Calculated properties

Crystal, Symmetry, Case, Theory, Volume [Å³ per atom], measured
ordered Mg0.6Hg0.4Te, #160, at 4 GPa, HSE06, 31.5, -
sodium copper sulfide (NaCuS), #129, -, PBEsol+D3(BJ), 15.5, -
CuBa2O2F, #166, ε_biax = +1% in the (0001) plane, vdW-DF-cx, 21.5, -
niobium molybdenum oxide (Nb2MoO8), #8, -, MACE-MPA-0 (machine-learned potential), 14.7, -
YTi3Al8 intermetallic, #160, -, MACE-MPA-0 (machine-learned potential), 17.1, -
Al2GaBAs4, #156, -, PET-OMAD-S (machine-learned potential), 20.5, -
ordered Zr0.25Ti0.75C, #65, -, LAK, 11.1, -
cobalt palladium nickel nitride (CoPdNi2N), #123, -, LDA, 10.2, -
cesium potassium silver antimonide (CsKAgSb), #40, -, HSE06, 39.5, -
CoFe8 intermetallic, #139, -, r²SCAN+rVV10, 9.8, -
CaCs2H2F2, #139, at 1 GPa, r2SCAN, 21.8, -
barium hafnium vanadium oxide (BaHfV2O8), #164, ε_biax = -1% in the (10-10) plane, PBEsol, 16.2, -
copper indium gallium selenide (Cu2InGaSe4), #82, +1% uniaxial strain parallel to [110], SevenNet-0 (machine-learned potential), 24.0, -
AuNa4IBrCl, #10, +0.8% uniaxial strain parallel to [001], r2SCAN, 27.2, -
Zn3Mg2STe4, #160, -, HISS, 28.5, -
AlB2-type CaSi2, -, -, PBEsol, 19.8, CaSi2 (P-3m1): volume = 22.25 Å³/atom (diffraction)